First-principles data

crystal  space group  case  method  remark  result  experiment
MnFePtNi9  Amm2, #38  +3% [100] uniaxial strain  PET-OMat-S (machine-learned potential)  -  elastic strain energy 4.512 meV/atom; longitudinal stress in uniaxial tension (+) or compression (−) 4.322 GPa  -
Ge2SSe  P21/m  -  rev-vdW-DF2  -  volume per atom 22.2 Å^3/atom  -
Na2MgCd  P63/mmc, #194  +3% [1-100] uniaxial strain  LDA  without LO-TO splitting  highest optical phonon frequency at Γ 202 cm⁻¹  -
In7P2As5  R3m, #160  -  LDA  doubtful: it includes the strain energy of another functional's geometry  heat of formation -0.20 eV/atom  -
pyrite-type HInO2  -  -  PBE  -  average electron effective mass 0.20 m_0  -
zircon GdVO4  -  (110) plane strained biaxially by +2%  LAK  -  average electron effective mass 1.16 m_0  -
InBeN  P21/c, #14  -  vdW-DF2  doubtful: it includes the strain energy of another functional's geometry  heat of formation -0.43 eV/atom  -
NaLiNb2O6  R3, #146  -2.4% [0001] uniaxial strain  optB88-vdW  -  calculated band gap 3.25 eV  -
Ga4AsP3  P-43m, #215  +2.4% [110] uniaxial strain  PET-MAD-S 1.6 (machine-learned potential)  -  volume per atom 21.1 Å^3/atom  -
GeSiO4  P21/c  +0.75% uniaxial strain along [001]  HSE06@PBE  -  calculated band gap 5.06 eV  -
alpha-CsCl  Pm-3m  +1.5% biaxial strain in the (111) plane  B3PW91  -  calculated band gap 7.01 eV  unstrained CsCl (Pm-3m): band gap = 8.3 eV
CdSb  P63/mmc, #194  -  r2SCAN  doubtful: it includes the strain energy of another functional's geometry  ΔE (vs. Pbca phase) 204.5 meV/atom  -